Hf2Ge in I4/mcm, no. 140, at 9 GPa / GGA-PBEsol / computed band gap: 0.00 eV [experimental value: Hf2Ge (I4/mcm) at ambient pressure: band gap = 0 eV (metallic, no gap)]
c-boron phosphide / GW (G0W0@PBE) / computed band gap: 1.97 eV [experimental value: band gap = 2.1 eV (indirect)]
Al2GaN3 in I4/mmm, no. 139 / PBEsol0 / computed band gap: 4.63 eV [experimental value: Al2GaN3 (alloy, P63mc): band gap = 4.87 eV (film, optical transmittance and reflectance)]
cubic BAs in F-43m, +1.2% biaxial strain in the (111) plane / r²SCAN / computed band gap: 1.33 eV [experimental value: unstrained BAs (F-43m): band gap = 1.8 eV (approximate value)]
In2GaP3 in I-4m2, no. 119, lattice fixed to that of In2AlP3 / PBE0@PBE / computed band gap: 2.27 eV
A15 niobium-tin / SCAN / computed band gap: 0.00 eV [experimental value: band gap = 0 eV (A15, a metal, no gap)]
zinc blende cadmium selenide, biaxially strained by +1.6% in the (001) plane, cell otherwise fixed / HSE06@PBE / computed band gap: 1.26 eV [experimental value: unstrained CdSe (zincblende, F-43m): band gap = 1.7 eV (300 K)]
ordered Si0.5Sn0.5 in P-6m2, no. 187 / GW (G0W0@PBE) / computed band gap: 0.51 eV
NaTlO2 in R-3m / GGA-PBEsol / computed band gap: 0.70 eV
B2NP in P-4m2, no. 115, -0.5% equibiaxial strain in (001) / DFT-LDA / computed band gap: 1.12 eV
layered hexagonal MgMoN2, -1% equibiaxial strain in (0001) / HSE06@PBE / computed band gap: 1.57 eV
2H-silicon carbide / PBE+D4 / computed band gap: 2.27 eV [experimental value: band gap = 3.2 eV (2H)]
cubic Laves phase SrAl2 / DFT-LDA / computed band gap: 0.00 eV
Heusler TiRu2Al, lattice fixed to that of WRu2Al / GGA-PBEsol / computed band gap: 0.00 eV
rock salt calcium sulfide / AM05 / computed band gap: 2.25 eV [experimental value: band gap = 4.4 eV]
cubic antiperovskite Sr3NSb, +2.4% equibiaxial strain in (111) / mBJ / computed band gap: 0.79 eV [experimental value: unstrained Sr3NSb (Pm-3m): band gap = 1.15 eV (powder, diffuse reflectance)]
Ca2PI in R-3m, no. 166 / optB88-vdW / computed band gap: 1.64 eV
D022 vanadium trialuminide, +1% equibiaxial strain in (001) / PW91 / computed band gap: 0.00 eV
ordered Sn0.25Si0.75 in P3m1, no. 156, lattice fixed to that of GeSi3 / GGA-PBEsol / computed band gap: 0.00 eV
PtCuAl in Imm2, no. 44 / r²SCAN / computed band gap: 0.00 eV
rock salt strontium telluride, at 1 GPa / GGA-PBE / computed band gap: 1.73 eV [experimental value: SrTe (Fm-3m) at ambient pressure: smallest direct gap = 3.6 eV (optical spectroscopy)]
TiN (titanium nitride), at 3 GPa / PW91 / computed band gap: 0.00 eV [experimental value: TiN (rock-salt (B1), Fm-3m) at ambient pressure: band gap = 0 eV (a metal, no gap)]
cubic strontium fluoride / HSE06@PBE / computed band gap: 9.13 eV
rock salt potassium fluoride, -1.5% equibiaxial strain in (001) / PBE0@PBE / computed band gap: 9.28 eV [experimental value: unstrained KF (rocksalt, Fm-3m): band gap = 10.9 eV (80 K, direct, Γ15(3/2)-Γ1 interband threshold, optical absorption)]
InAl2P3 in I-4m2, no. 119, lattice fixed to that of InAl2As3 / GGA-PBEsol / computed band gap: 1.32 eV
zinc blende beryllium sulfide, uniaxially strained by +1% along [110], zero transverse strain / HSE06@PBE / computed band gap: 4.01 eV [experimental value: unstrained BeS (F-43m): band gap = 5.5 eV]
InP (indium phosphide), ε_[111] = -0.5%, uniaxial / GW (G0W0@PBE) / computed band gap: 1.29 eV [experimental value: unstrained InP (cubic (-43m), F-43m): band gap = 1.35 eV]
NaCl-type strontium selenide / GW (G0W0@PBE) / computed band gap: 3.48 eV [experimental value: band gap = 3.81 eV (NaCl type, single crystal, 2 K, indirect, X conduction band to Γ valence band)]
ScAl2N3 in P3m1, no. 156 / LDA (VWN) / computed band gap: 2.84 eV
hcp magnesium in P6_3/mmc, no. 194, biaxially strained by +3% in the (0001) plane, cell otherwise fixed / r²SCAN / computed band gap: 0.00 eV [experimental value: unstrained Mg (P63/mmc): band gap = 0 eV (a metal, no gap)]
ordered Sc0.5Al0.5N in P3m1, no. 156, biaxially strained by +2.4% in the (0001) plane, cell otherwise fixed / HSE / computed band gap: 4.19 eV
HfPdPb in F-43m, no. 216 / DFT-LDA / computed band gap: 0.32 eV